Calculated properties

Formula  Symmetry  Method  Lattice constant a [Å]  Lattice constant b [Å]  Lattice constant c [Å]  experiment
orthorhombic NiNb₂O₆  Pbcn, orthorhombic  PBE0  14.062  5.694  5.009  a = 14.023, b = 5.677, c = 5.018 Å (columbite, orthorhombic, 300 K, Pbcn setting, powder XRD, on the paper's own axes)